DFT results

Ba2DyNbO6 [Fm-3m] was studied in r2SCANh, where its mean atomic volume equals 15.0 Å3/atom.

manganese ferrite [#82] was studied in r2SCAN+U, where its mean atomic volume equals 13.9 Å3/atom. Experimentally, MnFe2O4 (Fd-3m) has a volume of 10.96 Å³/atom (diffraction).